At the MACE-MPA-0 (machine-learned potential) level, MgCdZn2O4 in Pm shows a Voigt–Reuss–Hill shear modulus of 31.98 GPa, a polycrystalline Young's modulus (Hill) of 87.32 GPa, a Poisson's ratio (Voigt–Reuss–Hill average) of 0.365, a longitudinal acoustic velocity (polycrystalline average) of 5.413 km s⁻¹, a transverse sound velocity vt of the polycrystalline aggregate of 2.495 km s⁻¹ and a Debye temperature from elastic constants of 352.4 K.
At the LDA level, calcite-type indium borate shows an average volume per atom of 10 A^3/atom. Measurements on it find a volume of 10.36 Å³/atom (296 K, diffraction).
According to SevenNet-0 (machine-learned potential), Sr2HfNbO6 in P4/mmm has a minimum optical phonon frequency ω_min at the Γ point (imaginary modes negative) of 43.47 1/cm.
At the rev-vdW-DF2 level, InScPI in P4mm (at 4.5 GPa) shows a DOS within ~0.2 eV of EF of 0.355 states/eV per atom and an average electron speed at the Fermi level of 4.215 10⁵ m/s.